Compound & Space group & System & Functional & Result & experimental value \\
\hline
LiAsF6 & R-3 & - & PET-OMAD-S (machine-learned potential) & C44 18.01 GPa; Poisson's ratio (Hill) 0.136; vL (polycrystal) 3.364 km/s; vt (polycrystal) 2.183 km/s; Debye temperature ΘD from the average sound velocity 309.0 K & - \\
magnesium cadmium selenide (MgCd2Se3) & P3m1 & - & PET-OMAD-S (machine-learned potential) & C44 12.00 GPa; Poisson's ratio (Hill) 0.373; vL (polycrystal) 3.713 km/s; vt (polycrystal) 1.670 km/s; Debye temperature ΘD from the average sound velocity 185.8 K & - \\
breithauptite (NiSb) & P63/mmc & - & MACE-MPA-0 (machine-learned potential) & C44 65.29 GPa; Poisson's ratio (Hill) 0.276; vL (polycrystal) 4.680 km/s; vt (polycrystal) 2.605 km/s; Debye temperature ΘD from the average sound velocity 331.1 K & - \\
Cd2HgS3 & P3m1 & - & PET-OMAD-S (machine-learned potential) & C44 13.72 GPa; Poisson's ratio (Hill) 0.380; vL (polycrystal) 3.736 km/s; vt (polycrystal) 1.647 km/s; Debye temperature ΘD from the average sound velocity 189.4 K & - \\
BeZrSi & P63/mmc & - & DFT (PBEsol) & C44 144.0 GPa; Poisson's ratio (Hill) 0.173; vL (polycrystal) 7.888 km/s; vt (polycrystal) 4.960 km/s; Debye temperature ΘD from the average sound velocity 670.4 K & - \\
cubic ReO3 & Pm-3m & pressure: 10 GPa & DFT (PBEsol) & C44 64.43 GPa; Poisson's ratio (Hill) 0.304; vL (polycrystal) 8.037 km/s; vt (polycrystal) 4.264 km/s; Debye temperature ΘD from the average sound velocity 605.1 K & ReO3 (ReO3 type, Pm-3m) at ambient pressure: C44 68 GPa (single crystal, 303 K, free vibration resonance), Debye temperature 544 K (single crystal, 78 K, from elastic constants); ReO3 (cubic, Pm-3m) at ambient pressure: Poisson's ratio 0.212 (300 K, Hill average from single-crystal elastic constants, ultrasonic pulse) \\
B2NAs & P-4m2 & (001)-plane biaxial strain: -2% & DFT (PBEsol) & C44 212.2 GPa; strain energy per atom 11.06 meV per atom; average in-plane normal stress (+ tensile, − compressive) -9.534 GPa; Poisson's ratio (Hill) 0.188; vL (polycrystal) 9.760 km/s; vt (polycrystal) 6.049 km/s & - \\
HgZn2SeTe2 & I-4m2 & - & Stillinger-Weber (force field) & C44 27.55 GPa; Poisson's ratio (Hill) 0.336; vL (polycrystal) 3.565 km/s; vt (polycrystal) 1.772 km/s; Debye temperature ΘD from the average sound velocity 194.9 K & - \\
SrZn2As2 & P-3m1 & on the lattice of SrZn2Sb2 & DFT (PBE) & C44 16.44 GPa; Poisson's ratio (Hill) 0.139; vL (polycrystal) 3.214 km/s; vt (polycrystal) 2.081 km/s; Debye temperature ΘD from the average sound velocity 224.6 K & - \\
In2AlNAs2 & I-4m2 & - & DFT (PBEsol) & C44 42.70 GPa; Poisson's ratio (Hill) 0.312; calculated Vickers hardness (empirical relation) 5.142 GPa; vL (polycrystal) 4.813 km/s; vt (polycrystal) 2.518 km/s; Debye temperature ΘD from the average sound velocity 300.8 K & - \\
NaCl-type BaS & - & - & DFT (PBEsol) & C44 18.18 GPa; Poisson's ratio (Hill) 0.265; vL (polycrystal) 4.283 km/s; vt (polycrystal) 2.422 km/s; Debye temperature ΘD from the average sound velocity 253.3 K & - \\
Rh & Fm-3m & - & DFT (PBEsol) & C44 211.9 GPa; Poisson's ratio (Hill) 0.254; vL (polycrystal) 6.484 km/s; vt (polycrystal) 3.724 km/s; Debye temperature ΘD from the average sound velocity 516.8 K & C44 184 GPa (single crystal), Poisson's ratio 0.26 (polycrystal, 295 K), longitudinal speed of sound 6190 m/s, transverse speed of sound 3470 m/s, Debye temperature 478 K (from elastic constants) \\
hexagonal-diamond Ge & P63/mmc & - & DFT (PBEsol) & C44 37.61 GPa; Poisson's ratio (Hill) 0.215; calculated Vickers hardness (empirical relation) 6.962 GPa; vL (polycrystal) 4.897 km/s; vt (polycrystal) 2.952 km/s; Debye temperature ΘD from the average sound velocity 342.7 K & Ge (Fd-3m): Poisson's ratio 0.27 (298 K); Ge (cubic, Fd-3m): longitudinal speed of sound 5.295 km/s (0 K), transverse speed of sound 3.207 km/s (0 K); Ge (diamond structure, Fd-3m): Debye temperature 370 K (approximate value); Ge (diamond, Fd-3m): Vickers hardness 780 kgf/mm² \\
CSiGe2 & P-4m2 & - & PET-OMAD-S (machine-learned potential) & C44 90.42 GPa; Poisson's ratio (Hill) 0.252; calculated Vickers hardness (empirical relation) 9.899 GPa; vL (polycrystal) 6.469 km/s; vt (polycrystal) 3.723 km/s; Debye temperature ΘD from the average sound velocity 485.8 K & - \\
Ca2AsCl & R-3m & - & PET-OMAD-S (machine-learned potential) & C44 24.80 GPa; Poisson's ratio (Hill) 0.220; vL (polycrystal) 4.704 km/s; vt (polycrystal) 2.819 km/s; Debye temperature ΘD from the average sound velocity 315.0 K & - \\
RuCoSi2 & P4/mmm & - & PET-OMat-S (machine-learned potential) & C44 87.88 GPa; Poisson's ratio (Hill) 0.319; vL (polycrystal) 6.729 km/s; vt (polycrystal) 3.471 km/s; Debye temperature ΘD from the average sound velocity 508.8 K & - \\